First-principles data

| compound | symmetry | system | experiment | theory | result |
|---|---|---|---|---|---|
| AlLi3P2 | Cmce | - | - | r²SCAN | volume 16 Å^3/atom |
| TcNb9Hf2 | Pmm2 | - | - | anisotropic Eliashberg theory in PBEsol, with spin-orbit coupling | superconducting transition temperature from anisotropic Eliashberg theory including spin-orbit coupling 12.8 K |
| CaAsP2 | P-1 | - | - | HSE | theoretical band gap 0.0 eV |
| Al2ScLuO6 | Pmn2_1 | gap: HSE06 | - | the Bethe-Salpeter equation (on r2SCAN's bands, from HSE06's gap) | energy of the lowest optically active exciton (with E_g from HSE06) 5.82 eV |
| corundum-type Nb2Mg4O9 | - | - | volume 10.79 Å³/atom (diffraction) | r²SCAN | volume 11 Å^3/atom |
| NdRbTe2 | R-3m | - | - | r2SCAN+rVV10 | shear modulus μ 18 GPa; elastic modulus (E) 45 GPa |
| Be2ZnSe3 | Imm2 | temperature: 300, grain: 20 | - | r2SCAN+rVV10 | lattice thermal conductivity along the c axis at 300 K (BTE, r2SCAN) 23.33 W/(m·K) |
| Bi4Cu3La3 | I-43d | - | - | HSEsol | volume 25 Å^3/atom |